Computed values

BSb (Fmm2) was studied in LDA, where its atomic volume equals 22 Å³ per atom. Within PET-OMat-S (machine-learned potential), Ti3Ir3GeSi2 (P-62m) is found to have an atomic volume of 15 Å³ per atom. Within GGA-PBEsol, RbKAl2F8 (Cmmm) is found to have an atomic volume of 13 Å³ per atom. Hf2N3Ti (C2/m) (Immm-ordered) was studied in PET-OMAD-S (machine-learned potential), where its atomic volume equals 11 Å³ per atom. In experiments on unstrained Si (Fd-3m), the volume is 20.02 Å³/atom (298 K, diffraction). Within MACE-MPA-0 (machine-learned potential), β-tin Si (I41/amd) (+3% uniaxial strain along [110]) is found to have an atomic volume of 15 Å³ per atom. S5TaV (Amm2) was studied in vdW-DF-cx, where its atomic volume equals 23 Å³ per atom. CGe2Si (P3m1) (at 0.5 GPa) was studied in rev-vdW-DF2, where its atomic volume equals 16 Å³ per atom. Within GGA-PBEsol, LiS2Sc (R-3m) is found to have an atomic volume of 17 Å³ per atom.